K3CdB5O10 (space group P21/c) by r2SCAN+rVV10 (remark: it relaxed far from the starting structure) -> atomisation energy per atom 5.81 eV per atom
sillenite Bi12SiO20 by RPBE -> unit cell dimension a 10.454 Å [lab value: a = 10.104 Å (cubic, 296 K)]
InI (space group Cmcm) by revTPSS -> heat of formation -0.42 eV per atom [lab value: formation enthalpy -116.3 kJ/mol (298 K)]
reedmergnerite (NaSi3BO8) by PBE -> unit cell dimension a 6.891 Å, unit-cell parameter b 7.296 Å, length of lattice vector c 7.540 Å, unit cell angle ∠(b, c) 114.87 °, angle between the a and c axes 100.93 °, lattice angle γ 106.82 ° [lab value: a = 7.839, b = 12.373, c = 6.807 Å (triclinic feldspar, B ordered in T1o, single crystal, 300 K, C-1 setting, single-crystal X-ray diffraction, on the paper's own axes)]
chalcopyrite CdSiAs2 (space group I-42d) by revPBE -> average volume per atom 25.3 Å³ per atom
CaZnOS (space group #186) by HSE06 -> heat of formation -1.98 eV per atom
HgCl (space group #139) by PET-OMat (a learned potential that was trained on PBE), at its own relaxed structure and not DFT's -> heat of formation -0.54 eV per atom [lab value: formation enthalpy -132.6 kJ/mol (tetragonal, 298 K)]
L21 Mn2VGa by revPBE -> unit cell dimension a 5.854 Å [lab value: a = 5.914 Å (polycrystal, powder XRD)]
Cr3B4 (space group #71) by LDA -> spin magnetic moment μS on the chromium atom 0.00 Bohr magnetons
rock-salt EuTe by revPBE -> elastic constant C33 77.0 GPa, elastic constant C44 15.2 GPa, elastic constant C66 15.2 GPa [lab value: C44 16.3 GPa (single crystal, 77.6 K, ultrasonic velocities)]
B2 LuIr by r2SCAN+rVV10 -> spin magnetic moment μS on the iridium atom 0.00 Bohr magnetons
Fe2CoGa (space group #216) by HSEsol -> average volume per atom 11.9 Å³ per atom [lab value: Fe2CoGa (Fm-3m): volume 11.99 Å³/atom (diffraction)]
half-Heusler DyNiSb by LDA -> heat of formation -0.99 eV per atom
LaPd2As2 (space group #139) by vdW-DF-cx -> average volume per atom 19.1 Å³ per atom
alpha-Mn3O4 by PBE0 -> highest Γ-point phonon frequency including LO-TO splitting 726 cm-1
Tl4Ta2S11 (space group #2), r2SCAN+rVV10 optimized structure by LAK -> calculated electronic band gap 1.81 eV